Simulation summary

Compound & Symmetry & System & Functional & Average volume per atom [Å3/atom] & experiment \\
\hline
CaPdZnGa2 & I-4m2 & at 2.5 GPa & r2SCAN & 18 & - \\
monoclinic ordered Zr0.25Ti0.75Se3 & Cm & -1% uniaxial strain along [100] & r2SCAN+D3(BJ) & 22 & - \\
tetragonal Mg4RuCu3 & P4/mmm & - & SevenNet-0 (machine-learned potential) & 15 & - \\
trigonal Cd3PrBi2 & P-3m1 & - & PBEsol & 26 & - \\
Cs2UO2Cl4 & C2/m & +1.5% biaxial strain in the (001) plane & r2SCAN+D4 & 30 & unstrained Cs2UO2Cl4 (C2/m): volume 29.24 Å³/atom (diffraction) \\
beta-gallium(II) sulfide & P6_3/mmc & -1.5% uniaxial strain along [11-20] & rev-vdW-DF2 & 22 & unstrained GaS (P63/mmc): volume 21.57 Å³/atom (diffraction) \\
monoclinic Cu4ReTe3Se & Cm & - & PBEsol & 21 & - \\
tetragonal Zr2PdCu & P4/mmm & - & MS-PBEl & 18 & - \\
Rb2K2CdBi2 & R-3m & +2% biaxial strain in the (10-10) plane & SevenNet-l3i5 (machine-learned potential) & 53 & - \\
rhombohedral Cu2S3 & R-3m & - & LDA & 14 & - \\
hexagonal Sc3YN2 & P6_3/mmc & at 6 GPa & PBEsol & 15 & - \\
monoclinic ordered Sc3As2Se0.5S0.5 & C2 & - & PET-MAD-S 1.6 (machine-learned potential) & 20 & - \\